{"formula": "Rb2Mn2US6", "sg": "C2/m", "xc": "r2SCAN+rVV10", "volume [Å³ per atom]": 25.6}
{"formula": "triclinic C₂₁H₁₆OS", "sg": "No. 2", "xc": "r2SCAN+rVV10", "volume [Å³ per atom]": 9.8}
{"formula": "tetragonal BaNiGa₆", "sg": "No. 123", "xc": "r2SCAN meta-GGA", "volume [Å³ per atom]": 19.1}
{"formula": "hexagonal CaHg₂", "sg": "No. 191", "xc": "r2SCAN meta-GGA", "volume [Å³ per atom]": 25.2}
{"formula": "Mg2Al", "sg": "P-62m", "xc": "r2SCAN meta-GGA", "volume [Å³ per atom]": 20.3}
{"formula": "rhombohedral Cs₂MgZn₃F₁₂", "sg": "No. 166", "xc": "r2SCAN meta-GGA", "volume [Å³ per atom]": 15.2}
{"formula": "monoclinic Zr₂NiGeSi", "sg": "No. 12", "xc": "r2SCAN meta-GGA", "volume [Å³ per atom]": 16.4}
{"formula": "monoclinic Y₂AgZn₂", "sg": "No. 12", "xc": "r2SCAN meta-GGA", "volume [Å³ per atom]": 22.0}
{"formula": "monoclinic LiFeF₄", "sg": "No. 15", "xc": "r2SCAN+U", "volume [Å³ per atom]": 13.5}
{"formula": "LiY3GeS7", "sg": "P63", "xc": "r2SCAN meta-GGA", "volume [Å³ per atom]": 20.4}
{"formula": "orthorhombic Pb₂BiVO₆", "sg": "No. 62", "xc": "r2SCAN meta-GGA", "volume [Å³ per atom]": 17.4, "experiment": "Pb2BiVO6 (Pc): volume = 16.36 Å³/atom (diffraction)"}
{"formula": "monoclinic CuHgInTe₃", "sg": "No. 8", "xc": "r2SCAN+rVV10", "volume [Å³ per atom]": 31.4}
{"formula": "monoclinic Ca₂Pt₂Al₃Sn", "sg": "No. 8", "xc": "r2SCAN meta-GGA", "volume [Å³ per atom]": 20.4}
{"formula": "orthorhombic EuPtSb", "sg": "No. 62", "xc": "r2SCAN meta-GGA", "volume [Å³ per atom]": 23.4}
{"formula": "orthorhombic Nb₈Ge", "sg": "No. 69", "xc": "r2SCAN meta-GGA", "volume [Å³ per atom]": 17.7}
{"formula": "rhombohedral LaY₂Cu₂Ga₂", "sg": "No. 166", "xc": "r2SCAN meta-GGA", "volume [Å³ per atom]": 22.7}
{"formula": "SrCaAgAu", "sg": "Amm2", "xc": "r2SCAN meta-GGA", "volume [Å³ per atom]": 28.2}
{"formula": "orthorhombic Ba₂MgBi₂", "sg": "No. 36", "xc": "r2SCAN+rVV10", "volume [Å³ per atom]": 39.8}
{"formula": "LaSc2Zr", "sg": "R3m", "xc": "r2SCAN meta-GGA", "volume [Å³ per atom]": 26.8}
{"formula": "monoclinic NaSr₂OsO₆", "sg": "No. 14", "xc": "r2SCAN meta-GGA", "volume [Å³ per atom]": 13.4}
{"formula": "orthorhombic Y₂Cu₂Sn", "sg": "No. 71", "xc": "r2SCAN meta-GGA", "volume [Å³ per atom]": 21.1}
{"formula": "Ca2YNpO6", "sg": "R3", "xc": "r2SCAN meta-GGA", "volume [Å³ per atom]": 14.6}
{"formula": "Cs2KAl3F12", "sg": "R-3m", "xc": "r2SCAN meta-GGA", "volume [Å³ per atom]": 15.0}
{"formula": "NaBaYWO6", "sg": "F-43m", "xc": "r2SCAN meta-GGA", "volume [Å³ per atom]": 14.3}
{"formula": "orthorhombic HfRhSi₂", "sg": "No. 63", "xc": "r2SCAN meta-GGA", "volume [Å³ per atom]": 15.7}
{"formula": "monoclinic RbCo₂F₆", "sg": "No. 12", "xc": "r2SCAN+U", "volume [Å³ per atom]": 16.4}
{"formula": "SrZn4", "sg": "Cmcm", "xc": "r2SCAN meta-GGA", "volume [Å³ per atom]": 20.0}
{"formula": "rhombohedral Ba₂Pd₁₇", "sg": "No. 166", "xc": "r2SCAN meta-GGA", "volume [Å³ per atom]": 17.6}
{"formula": "tetragonal Tm₅Os₄Ge₁₀", "sg": "No. 127", "xc": "r2SCAN meta-GGA", "volume [Å³ per atom]": 18.8}
{"formula": "rhombohedral Sc₂AlCrO₆", "sg": "No. 146", "xc": "r2SCAN+U", "volume [Å³ per atom]": 10.2}
{"formula": "monoclinic K₂PbThTe₄", "sg": "No. 10", "xc": "r2SCAN+rVV10", "volume [Å³ per atom]": 37.5}
{"formula": "orthorhombic Co₅Si", "sg": "No. 65", "xc": "r2SCAN meta-GGA", "volume [Å³ per atom]": 10.9}